compound & symmetry & case & theory & remark & result & experimental value \\
\hline
CuH$_{12}$N$_2$O$_6$Sn & P$\bar{1}$, triclinic & - & vdW-DF-C09 & - & net magnetization 0.0 μB/atom & - \\
Ga$_2$In$_2$N$_3$Sb & Pm, monoclinic & - & DFT (PBEsol) & - & mean bond length between the N site and its 4 nearest neighbours 2.100 Å & - \\
NbW3S8 & Pmm2 & - & PBE+D3(BJ) & - & volume per atom 18 Å³ per atom & - \\
GeMoSi$_3$W & Cm, monoclinic & - & optB88-vdW & - & DOS near E$_F$ (about ±0.2 eV) 0.120 states/eV per atom & - \\
Ag3SnP7 & P21/m & - & r2SCAN meta-GGA & - & CBM effective mass 0.36 m₀ & - \\
Al$_3$As$_2$P & P3m1, trigonal & - & HSE03 & - & calculated band gap 1.9 eV & - \\
O$_6$Sr$_2$TiZr & Fm$\bar{3}$m, cubic & - & DFT (PBEsol) & - & ΔE$_f$ -3.3 eV/atom & - \\
ZrCoBi & F-43m & +3% biaxial strain in the (110) plane & DFT (PBE) & doubtful & CBM effective mass 1.78 m₀ & - \\
PbSeSnTe & R3m, rhombohedral & (0001) in-plane biaxial strain of -3.6% & HSE06 hybrid DFT & - & calculated band gap 0.0 eV & - \\
ScGaAl2As4 & I4/mmm & - & DFT (PBEsol) & - & ΔE$_f$ -0.4 eV/atom & - \\
tetragonal PbTiO3 & P4mm & +0.8% biaxial strain in the (001) plane & PET-MAD-S 1.6 (machine-learned potential) & - & volume per atom 13 Å³ per atom & unstrained PbTiO3 (P4mm): volume 12.66 Å³/atom (90 K, diffraction) \\
Ga$_2$SSe & P3m1, trigonal & (0001) in-plane biaxial strain of -4.5% & PBE+D3(BJ) & - & CBM effective mass 0.48 m₀ & - \\
BePbSTe & R3m, rhombohedral & - & DFT-LDA & doubtful & DOS near E$_F$ (about ±0.2 eV) 0.265 states/eV per atom & - \\
AsO$_6$PbSb & P312, trigonal & (0001) in-plane biaxial strain of -1% & DFT (PBE) & - & lattice constant a 5.135 Å; c-axis length 5.558 Å; density 6.541 g cm⁻³; mean nearest-neighbour (NN) spacing 1.969 Å; shortest Pb–X distance (X in the first shell) 2.580 Å; distance from lead to the furthest atom in its first coordination sphere 2.580 Å & - \\
CoMnPt$_6$ & P4mm, tetragonal & - & SevenNet-l3i5 (machine-learned potential) & - & volume per atom 15 Å³ per atom & - \\
SSeV & - & atomically thin sheet, cell parameters taken from MoSSe & r2SCAN meta-GGA & - & calculated band gap 0.5 eV & - \\
TaVN2 & P4/mmm & - & DFT-LDA & - & DOS near E$_F$ (about ±0.2 eV) 0.780 states/eV per atom; degree of spin polarisation around E$_F$ 10.54 %; maximum site-projected spin moment 0.342 μ_B & - \\
half-Heusler MnPtSb & - & - & r2SCAN meta-GGA & - & elastic modulus C$_{12}$ 101.0 GPa; elastic modulus C$_{44}$ 44.36 GPa; maximum site-projected spin moment 4.120 μ_B; Poisson's ratio ν$_H$ in the Hill approximation 0.364; longitudinal acoustic velocity (polycrystalline average) 4.003 km/s; shear sound speed (polycrystalline) 1.853 km/s & ordered moment 4.02 μB (for Mn, XMCD sum rules) \\
AsB & P$\bar{6}$m2, hexagonal & - & GFN1-xTB (tight binding) & - & K$_0$ 74 GPa & AsB (zinc blende, F-43m): bulk modulus 148 GPa \\
InI & - & sheet, +0.8% biaxial strain in its plane & DFT (PBE) & - & conduction band minimum below the vacuum level 2.7 eV & - \\
W3Mo5N8 & P3m1 & +3% biaxial strain in the (0001) plane & PET-OMat-S (machine-learned potential) & - & volume per atom 11 Å³ per atom & - \\
BiSc6InN8 & C2/m & - & SevenNet-0 (machine-learned potential) & - & G$_{Hill}$ 101.6 GPa; modulus of elasticity (Hill average) 261.7 GPa; Poisson's ratio ν$_H$ in the Hill approximation 0.288; longitudinal acoustic velocity (polycrystalline average) 7.534 km/s; shear sound speed (polycrystalline) 4.109 km/s; Θ$_D$ (elastic) 593.1 K & - \\
AgAl$_{10}$CuNb$_2$Ta$_2$ & I4/mmm, tetragonal & - & PW91 & - & calculated band gap 0.0 eV & - \\
B1 CNb & - & - & r2SCAN meta-GGA & - & volume per atom 11 Å³ per atom & volume 11.16 Å³/atom (diffraction) \\